Computed values

We ran DD-PBE0 on BaAg2SnS2Se2 in C2 (+1% (001) biaxial strain) and found that its theoretical E_g (direct) is 1.867 eV. We ran GFN1-xTB (tight binding) on Ti3NbC2N2 in Cmmm and found that its atomic volume is 9.0 A^3/atom. We ran DFT-r2SCAN on Ba3Lu4O9 in R32 (-2% (0001) biaxial strain) and found that its out-of-plane strain normal to (0001) is 1.055 %. When FeNi4 in Immm (-1.5% (100) biaxial strain) is calculated with DFT-HSE06, the net magnetic moment μ is 1.31 Bohr magnetons per atom. In the lab, unstrained Fe0.2Ni0.8 (alloy, Fm-3m) shows a saturation moment per atom of 1.03 μB (magnetisation). We ran DFT-PBEsol on Al5P3BiSb in R3m and found that its atomic volume is 24.0 A^3/atom. We ran DFT-r2SCAN on orthorhombic lanthanum tantalate ((010) biaxial strain, ε_∥ = -3.6%, ε_⊥ = 0) (remark: without LO-TO splitting) and found that its ω_max(Γ) is 856 cm⁻¹. As measured, unstrained LaTaO4 (P21/c) has a highest zone-centre phonon of 832 cm⁻¹ (polycrystal, 97.5% dense, infrared reflectivity fit). When cubic BaMoO3 (under uniaxial strain of -2% in the [111] direction) is calculated with SG4, the atomic volume is 12.8 A^3/atom. We ran DFT-PBEsol on TiAu2Cu in P4mm and found that its atomic volume is 15.4 A^3/atom. When NiTa2O6 (nickel tantalate) in C2/m is calculated with DFT-r2SCAN (remark: doubtful), the m_e* is 5.62 m_e. We ran HSE06+D3 on PSF3 (thiophosphoryl trifluoride) in Pmn2_1 (P = 1 GPa) and found that its b-axis lattice constant is 5.808 Å, its lattice parameter c is 4.688 Å, its crystallographic density D_x is 2.245 g/cm3, its ⟨d_NN⟩ is 1.601 Å, its shortest P–X distance (X in the first shell) is 1.536 Å and its first-shell P bond distance (max.) is 1.537 Å. We ran r2SCAN+rVV10 on Ge2BiSbSe5 in R3m and found that its atomic volume is 26.1 A^3/atom. When CdHg3Te4 in Amm2 is calculated with revPBE0, the theoretical E_g (direct) is 0.862 eV. When ZnSnS3 in R-3 is calculated with DFT-PBEsol (remark: doubtful), the static relative permittivity is 13.4. We ran rVV10 on AsOF in P2_1 and found that its atomic volume is 16.6 A^3/atom. We ran DFT-PBEsol on PbLaO2F in P21/m and found that its atomic volume is 19.4 A^3/atom. We ran DFT (LDA) on RhNi2Mg3 in P4/mmm and found that its atomic volume is 13.5 A^3/atom. We ran MACE-MPA-0 (machine-learned potential) on W10AgAu in C2/m (remark: without LO-TO splitting) and found that its ω_max(Γ) is 158 cm⁻¹. We ran DFT-r2SCAN on NaSnAs in P3m1 and found that its a is 4.014 Å, its lattice parameter c is 5.917 Å, its crystallographic density D_x is 4.356 g/cm3 and its ⟨d_NN⟩ is 2.804 Å. We ran TASK on Ca2Co4B4ON in Cmmm (under uniaxial strain of -2.4% in the [100] direction) and found that its mean density of states in a window of roughly ±0.4 eV centred on E_F is 0.447 states/eV per atom. When ZrCuAg in P4/nmm is calculated with DFT-PBEsol, the lowest zone-centre optic mode frequency (negative when imaginary) is 82.64 cm⁻¹, the ab-plane electron-phonon resistivity at 300 K is 24.14 μΩ·cm, the e-ph resistivity at 300 K (I ∥ c) is 26.62 μΩ·cm, the electron-phonon coupling constant λ is 0.374 and the mean free path of electrons at 300 K is 6.773 nm. We ran DFT-r2SCAN on K2MgZnSTe2 in Cm and found that its atomic volume is 30.8 A^3/atom. When CdCuSb2 in Amm2 (on the lattice of AuCuSb2) is calculated with r2SCAN+SOC, the theoretical energy gap is 0.00 eV. We ran evGW0@r2SCAN on ordered Sc0.25Ga0.5Al0.25N in Cmmm (+2% (010) biaxial strain) and found that its theoretical E_g (direct) is 1.478 eV. We ran DFT (LDA) on Cd4SSeTe2 in R3m (remark: doubtful: it includes the strain energy of another functional's geometry) and found that its ΔE_f is -0.43 eV per atom.